Computed values

| Crystal | Space group | System | experimental value | Functional | Remark | Result |
|---|---|---|---|---|---|---|
| TiTa3WB5O20 | Imm2 | - | - | HSE06 hybrid DFT | - | energy above competing phases 32 meV/atom |
| MgTeO3 | Pbca | - | - | r2SCAN+rVV10 | - | energy of formation -1.94 eV per atom |
| Au2TiSi | Pmmm | - | - | r2SCAN meta-GGA | - | density 11.93 g/cm³; energy above competing phases 68 meV/atom; cohesive energy 4.38 eV/atom; states at Fermi level 0.51 per eV per atom |
| cubic perovskite CaTiO3 | - | - | CaTiO3 (orthorhombic perovskite, Pnma): smallest direct gap = 3.5 eV (Gamma-Gamma, approximate) | HSE06 hybrid DFT | - | theoretical least direct gap 3.91 eV |
| L12-ordered CoPt3 | - | - | - | r2SCAN meta-GGA | - | bulk modulus 243 GPa |
| SmCo4B4 | P42/n | - | - | r2SCAN meta-GGA | - | volume 10.2 Å³ per atom |
| Ta2Co9Si | P-3m1 | - | - | r2SCAN meta-GGA | the magnetic order is undecided | largest atomic moment 1.51 μB; magnetisation 0.61 T; size of the spin polarisation at Fermi level 66 %; lead of parallel spins over the best other order 3 meV per magnetic atom |
| MnSi2 | Cmcm | - | - | r2SCAN meta-GGA | - | net moment 0.00 μB per atom |
| TiAlSi2C3N | P3m1 | - | - | r2SCAN meta-GGA | - | volume 10.5 Å³ per atom |
| MoS2 | P6_3/mmc | - | volume = 17.86 Å³/atom (diffraction) | r2SCAN+D4 | - | volume 19.8 Å³ per atom |
| Pd5As3 | Pnma | - | - | r2SCAN+rVV10 | - | density 9.82 g/cm³; energy above competing phases 66 meV/atom; cohesive energy 4.24 eV/atom; states at Fermi level 0.47 per eV per atom |
| LiSrCuO2 | P4_122 | - | - | r2SCAN meta-GGA | - | theoretical band gap 2.13 eV |
| FeGe2 | I4/mcm | (312) surface | - | r2SCAN meta-GGA | - | surface energy 1.23 J/m² |
| Mg2Pd3F15 | P-1 | - | - | r2SCAN meta-GGA | - | shear modulus 31 GPa; Young's modulus 73 GPa |
| AgTiS2 | R-3m | - | - | r2SCAN+rVV10 | - | net moment 0.00 μB per atom |
| MnMoO4 | Cmcm | - | MnMoO4 (C2/m): formation enthalpy = -1190 kJ/mol (298 K, thermochemical tables) | r2SCAN meta-GGA | - | energy of formation -2.13 eV per atom |
| Sc3AsO6 | R-3 | - | - | r2SCAN+rVV10 | - | density 3.89 g/cm³; energy above competing phases 49 meV/atom; cohesive energy 6.50 eV/atom |
| CsVWO6 | Ima2 | - | - | HSE06 hybrid DFT | - | energy of formation -2.28 eV per atom |
| Mo3ReO12 | P31m | - | - | r2SCAN+U | - | net moment 0.00 μB per atom |
| V4Mn4C | P4/mmm | - | - | r2SCAN meta-GGA | - | largest atomic moment 2.55 μB; magnetisation 0.33 T; size of the spin polarisation at Fermi level 36 % |
| ilmenite AgSbO3 | - | gap: G0W0, wavelength: 589, thickness: 500 | - | r2SCAN meta-GGA | - | theoretical Kane energy of the transition across the least direct gap 0.20 eV |
| Ta2CO7 | P-1 | - | - | r2SCAN+rVV10 | - | energy of formation -2.56 eV per atom |
| Ca2MoCu | Immm | - | - | r2SCAN meta-GGA | - | density 3.69 g/cm³; energy above competing phases 63 meV/atom; cohesive energy 3.42 eV/atom; states at Fermi level 0.65 per eV per atom |
| pyrochlore Y2Ti2O7 | Fd-3m | - | formation enthalpy = -3870 kJ/mol (powder, 298.15 K, oxide melt solution calorimetry) | the RPA on formation and cohesion (on r2SCAN's orbitals) | from hcp Ti | formation energy by the RPA -3.60 eV per atom |